Formula, Space group, Case, Method, Remark, Result, expt.
ZnTe, "P63mc, hexagonal", -, DFT-HSE06, -, computed electronic band gap 2.26 eV, ZnTe (F-43m): band gap 2.26 eV (bulk)
ZrZn2Ge, "I4/mmm, tetragonal", -, rev-vdW-DF2, -, electronic density of states near the Fermi level (within about 0.2 eV) 0.491 states/eV per atom; average Fermi velocity 4.844 10⁵ m/s, -
Sr2RuGa, "R3m, rhombohedral", "(0001) biaxial strain, ε = -1.5%", PET-MAD-S 1.6 (machine-learned potential), -, softest optical mode frequency at q = 0 (negative if unstable) 72.93 cm-1, -
MnTe, P63/mmc, -, DFT-HSE06, not the ground state, electronic density of states near the Fermi level (within about 0.4 eV) 0.347 states/eV per atom; spin polarisation in the vicinity of the Fermi level 25.39 %; max. atomic spin moment ms 4.250 μ_B, "ordered moment 4.62 μB (for Mn, at 2 K, by neutron diffraction, on a single crystal)"